In2GeTe in I-42d, +1.6% biaxial strain in the (001) plane
functional: SG4
remark: without LO-TO splitting
ω_max(Γ): 234 cm-1

cubic cadmium sulphide in F-43m, +2% uniaxial strain along [110]
functional: GLLB-SC
computed smallest valence-to-conduction band gap at the same k-point: 2.207 eV
observed: unstrained CdS (sphalerite, F-43m): band gap 2.42 eV (298 K)

Cs2NaAlCl6 in Fm-3m
functional: rev-vdW-DF2
computed E_gap: 3.88 eV

Be2AsN3 in Cmc2_1
functional: PBEsol
long-wavelength refractive index n∞ averaged over polarisation directions: 2.314

AlB3Sb4 in Cm
functional: r²SCAN
volume per atom: 20.8 Å3/atom

In3B2NAs4 in R3m
functional: PBEsol
volume per atom: 19.2 Å3/atom

AuLiCuPSe4 in I-4
functional: PBEsol
hole effective mass (harmonic mean over directions): 0.215 m_0
maximum zone-centre phonon frequency ω_max of the modelled cell: 378.4 cm-1

silver tetracyanoborate in P-43m
functional: r²SCAN
static dielectric constant ε0: 3.1

Ga5As2Sb3 in I-4m2
functional: HISS+SOC
computed smallest valence-to-conduction band gap at the same k-point: 0.879 eV

TiRuNiAl in P4mm
functional: HSE06
density of states N(E) averaged over approximately EF ± 0.2 eV: 0.222 states/eV per atom
average Fermi velocity: 6.198 10⁵ m/s

YGaF6 in Fm-3m, +2% biaxial strain in the (001) plane
functional: r²SCAN
E_strained − E_unstrained: 10.27 meV atom⁻¹
⟨σ∥⟩ (tension positive): 4.689 GPa

Pd4Cu3 in R3
functional: r²SCAN
volume per atom: 13.6 Å3/atom

silicon dioxide in C222_1
functional: PBEsol
remark: without LO-TO splitting
ω_max(Γ): 1234 cm-1
observed: SiO2 (P42/mnm): highest zone-centre phonon 966.2 cm⁻¹ (Raman)

In3Al2NAs4 in R3m, on the lattice of In3Al2NP4
functional: LDA
density of states N(E) averaged over approximately EF ± 0.2 eV: 0.067 states/eV per atom

W4AlC2As in P-6m2
functional: HISS+SOC
computed E_gap: 0.00 eV

ZnCd2HgS3Se in Pm
functional: LDA
volume per atom: 23.7 Å3/atom

RbNa2As in R-3m
functional: LDA
lowest optical phonon frequency at Γ (imaginary shown as negative): 32.18 cm-1

BaBi2Al2O7 in R32, -0.75% biaxial strain in the (0001) plane
functional: MACE-MPA-0 (machine-learned potential)
volume per atom: 18.5 Å3/atom

SrSnSeO6 in P312
functional: SevenNet-0+D3(BJ) (machine-learned potential)
lowest optical phonon frequency at Γ (imaginary shown as negative): 100.8 cm-1

BiAsTe3 in Cm
functional: PET-OMat-S+D3(BJ) (machine-learned potential)
volume per atom: 31.2 Å3/atom

Ra2YPO6 in Fm-3m
functional: PET-MAD-S 1.6 (machine-learned potential)
volume per atom: 13.6 Å3/atom

Cu3Au-type ZrPt3, +0.75% biaxial strain in the (001) plane
functional: EAM (force field)
lowest optical phonon frequency at Γ (imaginary shown as negative): 65.93 cm-1

ordered In0.8Ga0.2N in Imm2
functional: HSE06
computed E_gap: 0.81 eV
observed: In0.8Ga0.2N (alloy, P63mc): band gap 0.98 eV (film, 10 K, photoluminescence)

MgZrRhZn in F-43m
functional: rSCAN
volume per atom: 16.8 Å3/atom